BaZnO2 (space group P3121)
functional: HSE06
minimum vertical separation between the two lowest conduction bands near the CBM (HSE06, up to 5 eV): 1.47 eV

AuP3Pr2(103) surface (space group Pnma, no. 62)
functional: r²SCAN
surface formation energy: 0.86 J/m^2

BiSc2Te (space group P63/mmc, no. 194), spin-unpolarized
functional: r²SCAN+rVV10
volume: 26.1 Å3/atom

Bi2In5Sb (space group Fmmm, no. 69), spin-unpolarized
functional: r²SCAN+rVV10
crystallographic density D_x: 8.30 g/cm^3
atomization energy per atom: 2.60 eV/atom
density of states at the Fermi level: 0.471 per eV per atom

Au3In20NbSe32 (space group Cm, no. 8)
functional: r²SCAN+rVV10
remark: the magnetic order is undecided
magnetic moment: 0.00 μB/atom

SbSiTe3 (space group R-3), (0001) surface
functional: band alignment in G0W0 (on r²SCAN's bands)
G₀W₀ ionization energy (IE) of the lowest-energy facet: 5.28 eV
depth of the G0W0 conduction band minimum below the vacuum level at the most stable surface: 4.27 eV

CuInMgTe3(100) surface (space group Cm, no. 8)
functional: r²SCAN
remark: may be polar
surface formation energy: 0.41 J/m^2

Sr2LaGaO5 (space group Ima2)
functional: an estimate of Ce³⁺'s light (r²SCAN+U ΔSCF and a learned potential's force constants, scaled to measurement)
estimated Ce³⁺ 5d→4f emission energy: 2.53 eV

PSr (space group P-62m, no. 189)
functional: r²SCAN
G-modulus: 29 GPa
Young's modulus of elasticity: 73 GPa

ordered Cd0.2Zn0.8S (space group I-4, no. 82)
functional: HSE06+D3
computed band gap: 3.13 eV
experiment: Cd0.2Zn0.8S (alloy, F-43m): band gap 3.25 eV (film, 190 nm, optical absorption)

Li4Pt3Si (space group R32)
functional: r²SCAN
formation energy per atom: -0.76 eV/atom

MnP-type GeRh(010) surface
functional: r²SCAN
surface formation energy: 1.57 J/m^2